DFT results

When Si2GeP4 [P2_1/m] is calculated with SCAN (remark: doubtful: it includes the strain energy of another functional's geometry), the formation enthalpy is 0.1 eV/atom.
When TlGa2P3 [I-4m2] is calculated with DFT-PBE, the harmonic mean of the directional hole effective masses is 0.074 m₀, the VRH shear modulus G is 39.53 GPa, the Young's modulus (Voigt–Reuss–Hill average) is 98.56 GPa, the C11 is 125.2 GPa and the C12 is 22.36 GPa.
When NbSi2 (P6222) is measured, the volume is 14.60 Å³/atom (diffraction). When C11b NbSi2 [I4/mmm] is calculated with SevenNet-l3i5 (machine-learned potential), the atomic volume is 15 Å^3/atom.
When BaSrCaMgGe2O8 [P3m1] is calculated with MACE-MPA-0 (machine-learned potential), the atomic volume is 14 Å^3/atom.